## fluorite CeO2
PBEsol results
mean atomic volume: 13.1 Å^3/atom
measured: volume 13.18 Å³/atom (298 K, diffraction)

## PdAuAg6 intermetallic (P4/mmm), -2.4% biaxial strain in the (001) plane
r2SCAN results
mean atomic volume: 16.7 Å^3/atom

## PbMg5S3Se3 (Cm), at 8 GPa
SevenNet-0 (machine-learned potential) results
mean atomic volume: 21.8 Å^3/atom

## W (Fm-3m)
PBE results
mean atomic volume: 16.5 Å^3/atom
measured: W (Im-3m): volume 15.85 Å³/atom (298 K, diffraction)

## lanthanum copper oxide LaCuO3 (Pm-3m), started as P4/mmm
SevenNet-l3i5 (machine-learned potential) results
mean atomic volume: 11.6 Å^3/atom
measured: LaCuO3 (P4/mmm): volume 11.59 Å³/atom (diffraction)

## Ga3PAs2 (Cm), Imm2 order
MACE-MPA-0 (machine-learned potential) results
mean atomic volume: 22.6 Å^3/atom

## scandium indium aluminum nitride Sc3InAlN5 (I4mm), +1% biaxial strain in the (110) plane
PET-MAD-S 1.6+D3(BJ) (machine-learned potential) results
mean atomic volume: 11.1 Å^3/atom

## Al2B2BaO7 (R32), -3% biaxial strain in the (0001) plane
CHGNet 0.3.0 (machine-learned potential) results
mean atomic volume: 15.1 Å^3/atom